According to HSE, YbPd2Pt in P4/mmm has a volume of 17.3 Å³/atom.

At the GGA-PBEsol level, Sc4RhCu2In in R-3m shows a volume of 17.8 Å³/atom.

At the r2SCAN+rVV10 level, HgO (mercury monoxide) in I4/mmm shows a volume of 14.3 Å³/atom. As measured, HgO (Imm2) has a volume of 16.13 Å³/atom (diffraction).

At the GGA-PBEsol level, Sc2BC2 in I4/mmm shows a volume of 11.6 Å³/atom.

According to DFT-LDA, Sc5Pb4 in C2/m has a volume of 22.9 Å³/atom.

At the r2SCAN+rVV10 level, Ir2CoPdSi2 in P3m1 ((0001) in-plane biaxial strain of -3%) shows a volume of 12.9 Å³/atom.

At the PET-OMat-S (machine-learned potential) level, WTiMo2O8 in Cm shows a volume of 13.8 Å³/atom.

According to HSE06+D3, GaSeCl in Pmmn has a volume of 22.7 Å³/atom.

At the DFT-LDA level, ScMnPd2 in P4/mmm shows a volume of 14.8 Å³/atom.

At the GGA-PBEsol level, Li2BeSnSe4 in I-4 (at 0.5 GPa) shows a volume of 22.5 Å³/atom.

According to r2SCAN+D3(BJ), C6H6N4O2 in P-1 ((100) in-plane biaxial strain of -1%) has a volume of 8.9 Å³/atom. In the lab, unstrained C6H6N4O2 (P-1) shows a volume of 9.31 Å³/atom (153 K, diffraction).

According to SevenNet-l3i5 (machine-learned potential), ordered Tl2Se2.5Te0.5 in I4/m has a volume of 29.4 Å³/atom.

At the mBEEF level, B5PBi2Sb2 in Imm2 shows a volume of 17.4 Å³/atom.

According to mBEEF, Y2AgCd in P4/mmm has a volume of 25.1 Å³/atom.

According to HSE, K2BaCd2S4 in C2/m has a volume of 30.6 Å³/atom.

According to r²SCAN, ordered Cd0.6Zn0.4S0.6Te0.4 in I-4m2 has a volume of 26.6 Å³/atom.

According to PET-OMat-S (machine-learned potential), Mn2Ga3 in P-3m1 ((0001) in-plane biaxial strain of -3.6%) has a volume of 14.7 Å³/atom.

At the r²SCAN level, AgTmS2 in R-3m shows a volume of 20.9 Å³/atom.

According to HSE06+D3(BJ), Hf2NbSnS8 in P2/m (+2% uniaxial strain along [001]) has a volume of 20.8 Å³/atom.

At the vdW-DF2 level, Ga6AlP3As4 in Imm2 shows a volume of 24.2 Å³/atom.

According to N12, wurtzite-derived Mg2PN3 (uniaxially strained by -0.75% along [001]) has a volume of 10.4 Å³/atom. Experimentally, unstrained Mg2PN3 (Cmc21) has a volume of 10.87 Å³/atom (diffraction).

At the r²SCAN level, Pt2Pd5 in C2/m ((001) in-plane biaxial strain of -2%) shows a volume of 14.9 Å³/atom.

According to GFN1-xTB (tight binding), SnSi4Ge4C in Cm (+2.25% biaxial strain in the (100) plane) has a volume of 21.3 Å³/atom.

According to HSE, TaCo2Ni in I-4m2 has a volume of 12.6 Å³/atom.